Formula, Space group, System, Method, Remark, Result, observed
Ni2HfTe3, "C2/m, monoclinic", -, HSE, doubtful: it includes the strain energy of another functional's geometry, energy of formation -0.53 eV/atom, -
GaZr2N, "R3m, rhombohedral", "neutral missing Ga atom (V_{Ga}), 28 atoms per supercell", r2SCAN-L, -, density of states within about 0.4 eV of the Fermi level 0.487 states/eV per atom, -
In2BaP2, "C2/m, monoclinic", -, GGA-PBEsol, -, volume 27.3 Å³/atom, "In2BaP2 (P21/m): volume 26.92 Å³/atom (90 K, diffraction)"
FrAsSe3, "P21, monoclinic", -, r²SCAN, -, shortest distance between two atoms 2.274 Å, -
Pd6PtSc, "P4/mmm, tetragonal", "neutral Pd antisite on the Pt site (Pd_{Pt}), relative to the pure elements, supercell of 32 atoms", PET-OMat-S (machine-learned potential), -, defect formation energy 0.01 eV, -
Nb2Hf2CN3, "P4/mmm, tetragonal", "neutral Hf antisite on the Nb site (Hf_{Nb}), 32 atoms per supercell", GGA-PBEsol, -, density of states within about 0.4 eV of the Fermi level 0.376 states/eV per atom, -
tetragonal CuSrO2, -, "Cu-site Fe (Fe_{Cu}), site fraction 1/8", HSE, -, spin polarisation near the Fermi level 56.47 %; net spin moment of the cell 3 μB; largest spin moment on one atom 3.331 μB, -
RhTi7 (100) surface, "Immm, orthorhombic", 4.6-Å-thick slab, r²SCAN, -, work function 3.54 eV, -
NiCo5Rh (11-20) surface, "R3m, rhombohedral", 5.0-Å-thick slab, r²SCAN, -, calculated band gap 0.00 eV, -
TiWSiGe3 (100) surface, "C2, monoclinic", 6.3-Å-thick slab, GGA-PBEsol, -, surface energy 1.69 J/m2, -
Rh8Ir (001) surface, "I4/mmm, tetragonal", 3.8-Å-thick slab, r2SCAN+D3(BJ)+SOC, doubtful: it includes the strain energy of another functional's geometry, surface energy 3.13 J/m2, -
BaWO4, P21/m, "N substituting for O (site 2 of 3), 1 in 16", v2-sregTM, -, calculated widest gap near the Fermi level 1.963 eV; calculated gap between filled and empty levels 0.463 eV, -
MoNbHf4C6, "Amm2, orthorhombic", -, HSE, -, energy of formation -0.59 eV/atom, -
Al5NiHf, "P4/mmm, tetragonal", "neutral missing Ni atom (V_{Ni}), relative to the pure elements, supercell of 28 atoms", vdW-DF2, doubtful: it includes the strain energy of another functional's geometry, defect formation energy 1.73 eV, -
ZnCd4Se4S, "P1, triclinic", -, r²SCAN, -, volume 26.8 Å³/atom, -
Al5In3P6Sb2, "Cm, monoclinic", "neutral missing P atom (V_{P}) (site 1 of 6), 48 atoms per supercell", r2SCAN+D4+SOC, -, density of states within about 0.4 eV of the Fermi level 0.086 states/eV per atom, -
Mo8W3Nb, "Cmmm, orthorhombic", -, r2SCAN+SOC, -, calculated band gap 0.00 eV, -
Pd5ScGe2, "Immm, orthorhombic", -, GGA-PBEsol, -, density of states within about 0.4 eV of the Fermi level 0.444 states/eV per atom, -
TiLaSb2 (101) surface, "P4/nmm, tetragonal", 11.9-Å-thick slab, HSEsol, -, density of states within about 0.2 eV of the Fermi level 0.670 states/eV per atom, -
GaCo2Y2, "P4/mbm, tetragonal", -, HISS, doubtful: it relaxed to a cell whose proportions differ from the given one's by over 8%, volume 20.6 Å³/atom, -
AlMo3W2N6, "P3m1, trigonal", -, r²SCAN, -, density of states within about 0.4 eV of the Fermi level 0.554 states/eV per atom, -
SnPb2Mg2S5, "R3m, rhombohedral", -, HSE, -, lattice constant a 3.966 Å; lattice constant c 49.65 Å, -
Ti6CSb2 (111) surface, "Fm-3m, cubic", 14.3-Å-thick slab, GGA-PBEsol, -, density of states within about 0.2 eV of the Fermi level 1.074 states/eV per atom, -
Al2WV3C2, "P3m1, trigonal", "vanadium-site Mn (Mn_{V}) (site 3 of 3), site fraction 1/12", r²SCAN, doubtful, net spin moment of the cell 2.659 μB, -
AlCoMo3Nb3, "R3, rhombohedral", "neutral N at an interstitial site (N_{i}), 32 atoms per supercell", r²SCAN, -, density of states within about 0.4 eV of the Fermi level 0.783 states/eV per atom; spin polarisation near the Fermi level 3.91 %; net spin moment of the cell 7.74 μB; largest spin moment on one atom 1.694 μB, -
RhPtLaGe2, "P4/nmm, tetragonal", -, r²SCAN, -, volume 19.0 Å³/atom, -
Ca4Cu3AgCo2O4S4, C222, -, MACE-MPA-0 (machine-learned potential), doubtful: it relaxed to a cell whose proportions differ from the given one's by over 8%, shear modulus (Hill average) 28.36 GPa; Young's modulus (Hill average) 76.14 GPa; highest zone-centre vibration of the computed cell 519.6 cm⁻¹; energy of mixing from Ca2Cu2CoO2S2 and Ca2Ag2CoO2S2 in the I4/mmm structure 9.663 meV/atom; Poisson's ratio (Hill average) 0.342; longitudinal speed of sound in a polycrystal 4.993 km/s, -
Au6Pd, "P4/mmm, tetragonal", -, BLYP, -, density of states within about 0.4 eV of the Fermi level 0.257 states/eV per atom, -
Hg3S2Te (010) surface, "Cc, monoclinic", 6.5-Å-thick slab, PET-OMAD-S (machine-learned potential), -, surface energy 0.18 J/m2, -
VScO3 (001) surface, "Pnma, orthorhombic", 7.5-Å-thick slab, r²SCAN, -, largest spin moment on one atom 1.619 μB, -
CaZn4Si3, P4/mmm, "neutral Ca vacancy, 32-atom cell", HSE, -, density of states within about 0.4 eV of the Fermi level 0.183 states/eV per atom, -
BiSeBr, "P3m1, trigonal", "2D form, 4-layer stack", HLE17, doubtful, ionization energy 6.27 eV, -